First-principles data

PBEsol predicts that HgCdSe2 (space group P3m1) has an average volume per atom of 28.6 Å^3/atom.
HSE06 predicts that Ge2N2O (space group Cmc2_1) (ε_[100] = +1.5%, uniaxial) has an average volume per atom of 14.0 Å^3/atom. Experimentally, unstrained Ge2N2O (Cmc21) has a volume of 13.68 Å³/atom (diffraction).
PBEsol predicts that Sn6AuAg2Ni3Pd3 (space group R3) has an average volume per atom of 17.7 Å^3/atom.
HSE06 predicts that wurtzite cadmium oxide (initial space group Cmc21) has an average volume per atom of 16.5 Å^3/atom. Experiment gives CdO (Fm-3m) a volume of 12.94 Å³/atom (diffraction).
PET-MAD-S 1.6 (machine-learned potential) gives CdPt4PdSb (space group P4/mmm) an average volume per atom of 17.4 Å^3/atom.
PBEsol gives Ni3PdTi2ZrP4 (space group Pm) an average volume per atom of 13.9 Å^3/atom.
MACE-MPA-0 (machine-learned potential) gives CoMgK2H6 (space group P-3m1) an average volume per atom of 13.4 Å^3/atom.
PET-OMat-S (machine-learned potential) predicts that body-centered cubic silver has an average volume per atom of 17.9 Å^3/atom. Experiment gives Ag (Fm-3m) a volume of 16.87 Å³/atom (diffraction).